Crystal	Symmetry	System	experiment	Theory	Result
Ba1 O6 Pb1 Zr2	No. 38	-2.4% biaxial strain in the (001) plane	-	PBEsol	total energy per atom referenced to zero strain 14.79 meV/atom; avg. in-plane stress (+ = tension) -6.435 GPa
AuCu3-type YSn3	No. 221	-2.4% uniaxial strain along [111]	-	optB88-vdW	mean Fermi velocity ⟨vF⟩ 6.610 10⁵ m/s; total energy per atom referenced to zero strain 2.343 meV/atom; uniaxial stress σ (positive in tension) -1.280 GPa
tungsten ditelluride (WTe2)	No. 31	+2% uniaxial strain along [010], other dimensions held	WTe2 (1T' monolayer, Pmn21): band gap = 0.06 eV (monolayer, film, doped, ARPES)	PBE+D3(BJ)	theoretical Eg 0.00 eV
B3 Ru2	No. 194	-1% biaxial strain in the (0001) plane	-	PBEsol	strain perpendicular to the (0001) plane 0.419 %
ZrSnS3Se	P3m1	+0.75% uniaxial strain along [1-100]	-	PBE+D3(BJ)	harmonic mean of the directional hole effective masses 0.310 mₑ; total energy per atom referenced to zero strain 0.439 meV/atom; uniaxial stress σ (positive in tension) 0.860 GPa
Co1 H2 O2	No. 164	-1.5% biaxial strain in the (0001) plane, other dimensions held	-	rev-vdW-DF2	theoretical Eg 0.00 eV
TlY2CuS4	Cmcm	-	-	PBEsol	mean atomic volume 22.0 Å³/atom
SbNb2AsO10	Pm	+1.2% biaxial strain in the (001) plane	-	PBE	mean atomic volume 13.8 Å³/atom
ordered Sn0.5Ge0.5	No. 187	+1% biaxial strain in the (11-20) plane	-	GFN1-xTB (tight binding)	total energy per atom referenced to zero strain 1.909 meV/atom; avg. in-plane stress (+ = tension) 1.044 GPa
ZrMg3	Pm-3m	-	-	PBE	mass density 3.079 g/cm³; average nearest-neighbor distance ⟨dNN⟩ 3.151 angstrom; lattice constant a 4.457 angstrom; ⟨d⟩ from the Mg site to its 12 NNs 3.151 angstrom
ordered Ge0.5Si0.5O2	No. 5	at 3 GPa	-	vdW-DF-cx	theoretical Eg 4.39 eV
Ag1 Al1 Co1	No. 156	-	-	r²SCAN	DOS within ~0.2 eV of EF 0.385 states/eV per atom; mean Fermi velocity ⟨vF⟩ 5.279 10⁵ m/s; spin polarization near the Fermi level -8.07 %; largest single-site spin moment (m_max) 1.642 μ_B
Co1 Ni1 Si4	No. 166	-1.5% uniaxial strain along [0001]	-	PET-OMat-S (machine-learned potential)	total energy per atom referenced to zero strain 1.408 meV/atom; uniaxial stress σ (positive in tension) -2.475 GPa
SnTiO2S2	Cmmm	-	-	PBE	harmonic mean of the directional hole effective masses 0.961 mₑ
B1 indium nitride	-	-	InN (P63mc): formation enthalpy = -4.2 kcal/mol (298 K)	PET-OMat-S (machine-learned potential)	enthalpy of formation 0.25 eV atom⁻¹
tin disulfide (SnS2)	No. 227	-	SnS2 (P-3m1): smallest direct gap = 2.88 eV (optical measurement)	r²SCAN	theoretical direct gap Eg,dir 1.564 eV